Calculated properties

PET-OMat-S (machine-learned potential) run on Bi3Ni3S8 in R-3m finished: shear modulus (Hill average) = 21.77 GPa, Young's modulus (Hill average) = 58.73 GPa, elastic constant C11 = 90.40 GPa, elastic constant C12 = 45.47 GPa, elastic constant C13 = 53.29 GPa, elastic constant C33 = 100.6 GPa
MACE-MPA-0 (machine-learned potential) run on monoclinic In₄AlP₄Sb in Cm finished: shear modulus (Hill average) = 27.90 GPa, Young's modulus (Hill average) = 73.31 GPa
CHGNet 0.3.0 (machine-learned potential) run on rhombohedral PtCoOSe in R3m finished: shear modulus (Hill average) = 14.22 GPa, Young's modulus (Hill average) = 40.73 GPa, elastic constant C11 = 94.95 GPa, elastic constant C12 = 76.82 GPa, elastic constant C13 = 97.53 GPa, elastic constant C33 = 295.6 GPa
GGA-PBE run on cubic Sr₂ZrTiO₆ in Fm-3m finished: shear modulus (Hill average) = 95.37 GPa, Young's modulus (Hill average) = 239.2 GPa, Poisson's ratio (Hill average) = 0.254, longitudinal speed of sound in a polycrystal = 7.512 km/s, transverse speed of sound in a polycrystal = 4.314 km/s, elastic Debye temperature = 602.2 K
WC run on c-silicon finished: shear modulus (Hill average) = 60.73 GPa, Young's modulus (Hill average) = 149.3 GPa, elastic constant C11 = 152.2 GPa, elastic constant C12 = 61.53 GPa, elastic constant C44 = 73.87 GPa, Poisson's ratio (Hill average) = 0.229 [lab value: shear modulus = 66.5 GPa, Young's modulus = 162 GPa, C11 = 165.6 GPa (298 K), C12 = 63.94 GPa (diamond, single crystal), C44 = 79.6 GPa (cubic, single crystal, 298 K), Poisson's ratio = 0.28 (diamond cubic, 300 K, (100) orientation)]
LDA run on cubic Ca₃CO in Pm-3m finished: shear modulus (Hill average) = 57.94 GPa, Young's modulus (Hill average) = 139.7 GPa, elastic constant C11 = 198.4 GPa, elastic constant C12 = 19.38 GPa, elastic constant C44 = 42.99 GPa, Poisson's ratio (Hill average) = 0.205
GFN1-xTB (tight binding) run on triclinic AlInGa₄P₃As₃ in P1 finished: shear modulus (Hill average) = 31.51 GPa, Young's modulus (Hill average) = 81.53 GPa, highest zone-centre vibration of the computed cell = 377.5 cm⁻¹, Poisson's ratio (Hill average) = 0.294, Vickers hardness (empirical estimate) = 4.758 GPa, longitudinal speed of sound in a polycrystal = 4.941 km/s
MACE-MPA-0 (machine-learned potential) run on VCoNiSi3 in R3m finished: shear modulus (Hill average) = 62.57 GPa, Young's modulus (Hill average) = 165.7 GPa, elastic constant C11 = 245.2 GPa, elastic constant C12 = 106.5 GPa, elastic constant C13 = 119.4 GPa, elastic constant C33 = 233.9 GPa
PBE+D3(BJ) run on Sr6SnPbO2 in Fm-3m (remark: doubtful) finished: shear modulus (Hill average) = 38.72 GPa, Young's modulus (Hill average) = 91.55 GPa, Poisson's ratio (Hill average) = 0.182, longitudinal speed of sound in a polycrystal = 4.281 km/s, transverse speed of sound in a polycrystal = 2.669 km/s, elastic Debye temperature = 291.9 K
PET-MAD-S 1.6 (machine-learned potential) run on tetragonal ZnSnTe₂ in P4/mmm finished: shear modulus (Hill average) = 27.35 GPa, Young's modulus (Hill average) = 68.70 GPa, energy of mixing from SnTe and ZnTe in the Fm-3m structure = 56.79 meV/atom, Poisson's ratio (Hill average) = 0.256, longitudinal speed of sound in a polycrystal = 3.573 km/s, transverse speed of sound in a polycrystal = 2.046 km/s
Stillinger-Weber (force field) run on Cd4Zn2SeSTe4 in C2 finished: shear modulus (Hill average) = 23.33 GPa, Young's modulus (Hill average) = 60.76 GPa, highest zone-centre vibration of the computed cell = 385.7 cm⁻¹, energy of mixing from Cd2ZnSTe2 and Cd2ZnSeTe2 in the Imm2 structure = -0.108 meV/atom, Poisson's ratio (Hill average) = 0.302, longitudinal speed of sound in a polycrystal = 3.810 km/s
MACE-MPA-0 (machine-learned potential) run on Mg4CdS5 in R3m finished: shear modulus (Hill average) = 18.28 GPa, Young's modulus (Hill average) = 49.40 GPa, elastic constant C11 = 86.47 GPa, elastic constant C12 = 43.42 GPa, elastic constant C13 = 37.02 GPa, elastic constant C33 = 91.27 GPa
MACE-MPA-0 (machine-learned potential) run on monoclinic ordered PtSi₀.₂₅Ge₀.₇₅ in Pm finished: shear modulus (Hill average) = 48.23 GPa, Young's modulus (Hill average) = 131.1 GPa, highest zone-centre vibration of the computed cell = 338.3 cm⁻¹, energy of mixing from PtSi and PtGe in the Pnma structure = 4.562 meV/atom
MACE-MPA-0 (machine-learned potential) run on Ga5P2As3 in Imm2 finished: shear modulus (Hill average) = 40.64 GPa, Young's modulus (Hill average) = 103.2 GPa, Poisson's ratio (Hill average) = 0.269, Vickers hardness (empirical estimate) = 6.137 GPa, longitudinal speed of sound in a polycrystal = 5.236 km/s, transverse speed of sound in a polycrystal = 2.941 km/s
PET-OMat-S+D3(BJ) (machine-learned potential) run on trigonal ordered Hf₀.₂₅Zr₀.₇₅Se₂ in P-3m1 finished: shear modulus (Hill average) = 29.14 GPa, Young's modulus (Hill average) = 70.76 GPa, elastic constant C11 = 114.4 GPa, elastic constant C12 = 24.97 GPa, elastic constant C13 = 14.14 GPa, elastic constant C33 = 58.25 GPa
PET-MAD-S 1.6 (machine-learned potential) run on fcc gold finished: shear modulus (Hill average) = 22.07 GPa, Young's modulus (Hill average) = 62.33 GPa, elastic constant C11 = 140.4 GPa, elastic constant C12 = 106.7 GPa, elastic constant C44 = 26.44 GPa [lab value: shear modulus = 28.2 GPa (polycrystal), Young's modulus = 78 GPa (fcc), C11 = 186 GPa (fcc, single crystal, 298 K), C12 = 157 GPa (single crystal, 298 K, adiabatic), C44 = 41.95 GPa (single crystal, 293 K, adiabatic)]